According to HSE06, ordered Mg$_{0.5}$Cd$_{0.5}$Zn$_2$Rh$_4$Ge in No. 139 has a formation energy per atom of -0.7 eV per atom. At the HSE06+D3(BJ) level, Pd3TaTeSe7 in Pm shows a formation energy per atom of -0.4 eV per atom. According to r2SCAN, BeHg$_5$S$_3$Se$_3$ in No. 156 has a formation energy per atom of -0.3 eV per atom. At the PBEsol level, C$_4$H$_{12}$I$_4$N$_2$ in No. 2 (6 GPa) (remark: without LO-TO splitting) shows a maximum zone-center phonon frequency (no LO-TO splitting) of 3055 cm⁻¹. According to r2SCAN, ordered YIn$_{0.5}$Ga$_{0.5}$CO in No. 156 has a mean atomic volume of 15 Å3/atom. According to PET-OMat-S (machine-learned potential), Cr3Pd4 in I4/mmm (remark: without LO-TO splitting) has a maximum zone-center phonon frequency (no LO-TO splitting) of 265 cm⁻¹. According to LDA, AlB2-type CrB2 in P6/mmm (+1% uniaxial strain along [0001], other dimensions held) has a density of states N(E) averaged over approximately E$_F$ ± 0.4 eV of 0.671 states/eV per atom and a largest on-site spin moment of 1.447 μ_B. Experimentally, CrB2 (P6/mmm) has an ordered moment of 0.5 μB (for Cr, in a cycloidal order, by neutron scattering, on a very thin sample). At the SOGGA level, AgNaKRbF$_6$ in No. 216 (lattice parameters set to RbKNaCuF$_6$ values) shows a computed E$_{gap}$ of 0.0 eV. At the r²SCAN0 level, C16H10HgN4O2 in P-1 shows a computed lowest direct bandgap of 3.716 eV. According to PBEsol, NpTe (neptunium monotelluride) in No. 225 has a density of states N(E) averaged over approximately E$_F$ ± 0.2 eV of 4.145 states/eV per atom, an average band velocity magnitude at E$_F$ of 0.871 10⁵ m/s, a spin polarisation near the Fermi level of 89.06 %, an isotropic shear modulus μ (Hill approximation) of 31.08 GPa, a VRH Young's modulus of 81.09 GPa and an elastic constant C$_{11}$ of 206.3 GPa. According to PBEsol, Sn$_6$AgPt in No. 148 has a length of lattice vector a of 6.575 Å, a c-axis lattice parameter of 15.71 Å, a density ρ of 8.598 g/cm^3 and a mean nearest-neighbour (NN) spacing of 2.681 Å. According to HSE06+BSE, BiLi$_3$O$_4$ in No. 13 has a binding energy of the lowest Q = 0 exciton of 0.835 eV and a lowest dipole-allowed exciton energy of 2.752 eV. According to HSE06, Rb$_2$SiH$_6$ in No. 225 (lattice parameters set to Cs$_2$SiH$_6$ values) has a computed E$_{gap}$ of 2.9 eV. At the r²SCAN+D3(BJ)-ATM level, C6H3F3 in C2/c (at 1 GPa) shows a conduction-band effective mass of 2.69 m₀. At the HSE06 level, ordered Cs$_{0.5}$Rb$_{0.5}$NaSe$_{0.5}$S$_{0.5}$ in No. 25 shows a mean atomic volume of 31 Å3/atom. According to PBEsol, AlInZrV in No. 99 has a mean atomic volume of 18 Å3/atom. According to PBEsol, Ni$_2$Pt$_3$Ir$_5$ in No. 8 (Cm ordered phase, 55% dissimilar pairs) has a computed E$_{gap}$ of 0.0 eV. According to r2SCAN, La$_2$BaO$_4$ in No. 227 has a conduction-band effective mass of 0.52 m₀. According to HSE12s, zeta phase Zn$_{13}$Fe has a computed E$_{gap}$ of 0.0 eV. According to MACE-MPA-0 (machine-learned potential), HfNbAg in I4mm has a formation energy per atom of 0.0 eV per atom. At the r2SCAN level, CdAu$_2$SiSe$_3$Te in No. 8 shows a conduction-band effective mass of 0.14 m₀. At the r²SCAN+rVV10 level, NiCrHf$_2$ in No. 123 (lattice parameters set to Hf$_2$CrPt values) shows a density of states N(E) averaged over approximately E$_F$ ± 0.2 eV of 1.018 states/eV per atom, an average band velocity magnitude at E$_F$ of 2.983 10⁵ m/s, a spin polarisation near the Fermi level of -28.67 % and a largest on-site spin moment of 2.190 μ_B. According to PBEsol, PdFe$_4$Hf in No. 216 has a lowest ω$_{opt}$(Γ) (< 0 if imaginary) of 142.2 cm⁻¹. At the rev-vdW-DF2 level, Mn$_2$TiTe$_6$ in No. 12 (+1.5% shear deformation between [010] and [001]) shows a magnetic moment per atom of 0.5 Bohr magnetons per atom.